First-principles data

hexagonal WFeN2 [P63/mmc] / r2SCAN / volume 9.8 Å³ per atom
tetragonal Ga6Ir7Mn2Li5 [P-4m2] / PBE / volume 13.7 Å³ per atom
tetragonal PtZnTe2 [P42/mmc] / r2SCAN+rVV10 / volume 27.1 Å³ per atom
tetragonal Al6CoCe [P4/mmm] / r2SCAN / volume 18.1 Å³ per atom
orthorhombic Fe3CaO5 [Cmcm] / r2SCAN+U+rVV10 / volume 10.6 Å³ per atom [expt.: volume 10.62 Å³/atom (diffraction)]
tetragonal Tc2FeCaO6 [P42/nmc] / r2SCAN+U / volume 11.1 Å³ per atom
orthorhombic AcYO2Cl2 [Imma] / r2SCAN / volume 19.7 Å³ per atom
hexagonal Re3Ti3Si2B [P-62m] / PBE / volume 13.6 Å³ per atom